Computed values

In2GaAlSbAs3 (Pmm2) by PBEsol → lattice parameter a 4.239 Å, b 8.454 Å, lattice parameter c 5.974 Å, density ρ 5.220 g/cm³, mean nearest-neighbour distance 2.542 Å, d<sub>min</sub>(Sb–first shell) 2.612 Å
Fe3Tl3Ge2O7 (P-1) by r²SCAN → net magnetization 0.00 μB per atom
InSnO<sub>3</sub>Br (No. 47), +2.4% isotropic strain within the (001) plane by r²SCAN (remark: doubtful) → density of states within about 0.2 eV of the Fermi energy 0.101 states/eV per atom
rutile WO2 (P42/mnm) by LAK → density of states within about 0.2 eV of the Fermi energy 0.240 states/eV per atom
WMo3S6Te2 (Imm2), +1.5% biaxial strain in the (010) plane by r²SCAN+D3(BJ) → volume per atom 20.5 Å³/atom
In<sub>2</sub>GaP<sub>3</sub> (No. 44) by PBE → theoretical smallest direct gap 0.880 eV
Ga4S3Te3 (C2/m) by rVV10 → volume per atom 24.9 Å³/atom
KGe<sub>3</sub>P<sub>3</sub> (No. 26) by SevenNet-l3i5 (machine-learned potential) → lowest q = 0 optical phonon frequency ν<sub>opt</sub> (minus sign if imaginary) 35.35 cm-1
CaNi<sub>4</sub>Al<sub>8</sub> (No. 139) by PBE → volume per atom 14.5 Å³/atom
PbTi2SiO6 (P4mm) by LAK (remark: doubtful) → m<sub>e</sub>* 1.96 m0
Pt3Ge2 (Cmcm), -2.4% uniaxial strain along [010] by SevenNet-0 (machine-learned potential) → E<sub>strained</sub> − E<sub>unstrained</sub> 3.198 meV per atom, uniaxial stress (+ tensile, − compressive) -2.564 GPa
Re2S3Se, sheet by r²SCAN (remark: doubtful: the cells may differ in a second way, such as a distortion that only some of them made, so their differences needn't come from the stated change) → work function 4.57 eV
ordered GaTe<sub>0.5</sub>Se<sub>0.5</sub> (No. 186) by PBE+D3(BJ) → m<sub>e</sub>* 0.08 m0
Ga2TaNbN4 (P-6m2) by PET-OMat-S (machine-learned potential) (remark: without LO-TO splitting) → highest optical phonon frequency at Γ 674 cm-1
MoMnNi<sub>2</sub> (No. 123) by SevenNet-0 (machine-learned potential) (remark: not the ground state; doubtful: it relaxed to a cell whose proportions differ from the given one's by over 8%) → ΔE<sub>f</sub> -0.06 eV atom⁻¹
MgCdZnO<sub>3</sub> (No. 4), +1.5% isotropic strain within the (001) plane by vdW-DF-C09 → theoretical band gap 1.03 eV
TiAlSc<sub>2</sub>O<sub>6</sub> (No. 155) by SCAN → largest on-site spin moment 0.781 Bohr magnetons
ordered Ta<sub>0.6</sub>Nb<sub>0.4</sub>C (No. 12), (001) plane strained biaxially by +2%, remaining dimensions unchanged by PBEsol → density of states within about 0.2 eV of the Fermi energy 0.341 states/eV per atom, E<sub>strained</sub> − E<sub>unstrained</sub> 21.35 meV per atom, average of the two in-plane principal stresses (tension taken as positive) 14.98 GPa
CrS2O6 (P21/c) by PBE+U → volume per atom 14.7 Å³/atom
bcc Sn (No. 229), P = 0.5 GPa by GFN1-xTB (tight binding) → enthalpy difference with respect to the Pm-3m structure -690.1 meV per atom
SbCrNbO<sub>6</sub> (No. 150) by PBE+U → lattice parameter a 8.951 Å, lattice parameter c 4.827 Å
GeSb<sub>2</sub>Se<sub>4</sub>, 2D form by HSE06@PBE (remark: doubtful) → VBM depth below vacuum 5.05 eV
Pd2SeTe, sheet by PBEsol → mean nearest-neighbour distance 2.504 Å, out-of-plane distance between the outermost atoms 2.744 Å, lattice parameter a 4.271 Å, mean bond length between the Pd site and its 8 nearest neighbours 2.781 Å
In<sub>2</sub>ScAlN<sub>4</sub> (No. 160) by r²SCAN → theoretical smallest direct gap 2.175 eV
SnTiO<sub>2</sub>Se (No. 25) by HSEsol → theoretical band gap 0.00 eV
TiIn (No. 123), -0.75% axial strain in the [100] direction by WC → density of states within about 0.2 eV of the Fermi energy 0.792 states/eV per atom, average v<sub>F</sub> 3.692 10⁵ m/s
InN (F-43m) by GFN1-xTB (tight binding) (remark: without LO-TO splitting) → highest optical phonon frequency at Γ 425 cm-1 [observed: InN (F-43m): highest zone-centre phonon 457 cm⁻¹ (film, Raman scattering)]
Sn<sub>2</sub>FeNbO<sub>6</sub> (No. 123), P = 1.5 GPa by PET-OMat-S (machine-learned potential) → volume per atom 13.0 Å³/atom
MgCd<sub>3</sub>Zn<sub>2</sub>Te<sub>6</sub> (No. 156), +2% isotropic strain within the (0001) plane by SevenNet-l3i5+D3(BJ) (machine-learned potential) → E<sub>strained</sub> − E<sub>unstrained</sub> 5.489 meV per atom, average of the two in-plane principal stresses (tension taken as positive) 1.320 GPa
RbLaRu<sub>2</sub>O<sub>6</sub> (No. 123) by SevenNet-l3i5 (machine-learned potential) → elastic constant C<sub>44</sub> 61.58 GPa, Poisson's ratio from the Hill-averaged bulk and shear moduli 0.332, v<sub>L</sub> (polycrystal) 6.123 km s⁻¹, shear sound speed (polycrystalline) 3.074 km s⁻¹, θ<sub>D</sub>^el 438.1 K
InAl4As4Sb (Imm2), -1.2% uniaxial strain along [100] by LDA → direction-averaged hole mass m<sub>h</sub> (harmonic mean) 0.179 m0, E<sub>strained</sub> − E<sub>unstrained</sub> 1.088 meV per atom, uniaxial stress (+ tensile, − compressive) -1.168 GPa
Ca3SiSe (Imma) by r²SCAN → lowest q = 0 optical phonon frequency ν<sub>opt</sub> (minus sign if imaginary) -67.01 cm-1